Simulation summary

hexagonal UReB3 (P6_3/mmc), Zr replacing U, 1/6 substitution; DFT-r2SCAN; substitution energy -0.24 eV
CaCdC4N4S4 (C2); PBEsol+D3(BJ); electron effective mass 1.01 electron masses
V2GaC MAX phase(11-20) slab, 4.4 Å thick; GAM; density of states within about 0.2 eV of the Fermi level 0.504 states/eV per atom
tetragonal Ti3Cu2Al (P4/mmm), Pt replacing Cu, 1/8 substitution; DFT-PBEsol; density of states within about 0.4 eV of the Fermi level 1.039 states/eV per atom
tetragonal LaIrRhSnP(100) slab (P4/nmm), 4.1 Å thick; DFT-PBEsol; surface energy 1.21 J/m²
rhombohedral LiSnAs (R-3m); vdW-DF-cx; elastic constant C33 58.39 GPa; elastic constant C44 36.30 GPa; Poisson's ratio (Hill average) 0.228
orthorhombic ordered ZrS1.5Se0.5 (Pmn2_1); rVV10; formation energy -1.60 eV per atom
tetragonal Ti2Pt2Pd(100) slab (P4/mbm), 10.9 Å thick; DFT (LDA) (remark: doubtful: it includes the strain energy of another functional's geometry); surface energy 2.63 J/m²
tetragonal Mg4CoIr3Sn4 (I-42m); DFT-PBEsol; bulk modulus 92 GPa
Ca6O5F (C2/m), (010) surface, 15.2 Å film; HISS; density of states within about 0.2 eV of the Fermi level 0.097 states/eV per atom
hexagonal NaICl2(11-20) slab (P6_3/mmc), 10.9 Å thick; DFT-r2SCAN; electron affinity 4.26 eV
Hf3N4 (R-3m), (11-20) surface, 6.8 Å film; PET-OMat-S (machine-learned potential); surface energy 1.90 J/m²
alpha-silver metavanadate(001) slab, 10.6 Å thick; HISS; ionization energy 8.40 eV
L12 Pt3Ag (Pm-3m); r²SCAN+D3(BJ)+SOC; density of states within about 0.4 eV of the Fermi level 0.853 states/eV per atom
tetragonal CdHg2SeTe2 (I-4m2), vanadium replacing Cd, 1/5 substitution; DFT-HSE06; computed gap between filled and empty levels 0.077 eV; net spin moment of the cell 2.999 μB; largest spin moment on one atom 2.678 μB
FeB-type zirconium monogermanide(001) slab, 13.4 Å thick; DFT-PBEsol; work function 3.82 eV
Ti6CN2 (P42/mnm); DFT-HSE06; density of states within about 0.4 eV of the Fermi level 0.363 states/eV per atom
monoclinic Ni8Cu3 (C2/m); EAM (force field); volume 11.1 Å³ per atom
trigonal NaFeAlH6 (P312), neutral F interstitial, 72 atoms/cell; DFT-PBEsol (remark: doubtful: the cell's symmetry or starting geometry may have kept it from a lower structure); largest spin moment on one atom 0.139 μB
tetragonal ordered In0.5Al0.5P(110) slab (I-42d), 6.0 Å thick; GW (G0W0 from r²SCAN); computed smallest direct gap 2.028 eV; vs experiment: In0.5Al0.5P (zincblende random alloy, F-43m): smallest direct gap 2.6 eV (film, low-temperature optical absorption)
IrAl2 (P-62m), (10-10) surface, 12.3 Å film; DFT-HSE06 (remark: doubtful: it includes the strain energy of another functional's geometry); surface energy 2.05 J/m²
monoclinic BiSbO3 (P2_1); DFT-PBEsol; hole mass (harmonic mean over directions) 1.313 m_e
In4GaAl2N7 (Cm), neutral In vacancy (site 4 of 4), 28-atom cell; DFT (LDA); net spin moment of the cell 3 μB; largest spin moment on one atom 0.821 μB
orthorhombic CsRbMgCdSb2 (Pmm2); DFT-r2SCAN; volume 35.7 Å³ per atom